Computed values

[HSE06] niobium carbide Nb2C [P-3m1], Ru replacing Nb (Ru_Nb), 1 in every 18 substituted: near-Fermi-level density of states (DOS, window half-width ≈ 0.4 eV) = 0.305 states/eV per atom
[PBEsol] ScAu5 intermetallic [C2/m]: lowest ω_opt(Γ) (< 0 if imaginary) = 66.79 cm⁻¹
[LDA] Sc3RuGa2Zn3 intermetallic [P-62m]: near-Fermi-level density of states (DOS, window half-width ≈ 0.4 eV) = 0.799 states/eV per atom
[HSE12s] Mg2Pd3Sn2 [R3m], Ag substituting for Pd (site 2 of 3), 1 in 12: near-Fermi-level density of states (DOS, window half-width ≈ 0.4 eV) = 0.322 states/eV per atom
[SOGGA] Ba1 O1 S1 Zn1 [Pca21]: calculated largest energy gap near the Fermi level = 1.693 eV, calculated electronic gap between occupied and empty levels = 1.693 eV; vs observed: Ba1 O1 S1 Zn1 (Cmcm): band gap 3.9 eV (powder, diffuse reflectance)
[rVV10] zirconium vanadium tin selenide ZrVSnSe6 [Cm], two-dimensional structure, thickness of 2 layers (remark: doubtful): spin polarization ratio near the Fermi energy = 55.92 %
[HSE06] scandium molybdenum oxide Sc6MoO12 [R-3], Sn replacing Sc (Sn_Sc), 1 in every 18 substituted: energy of substitution = 5.68 eV
[PBEsol] F1 Fe1 O3 Te1 [P21/c] (remark: not the ground state): max. atomic spin moment m_s = 3.874 μB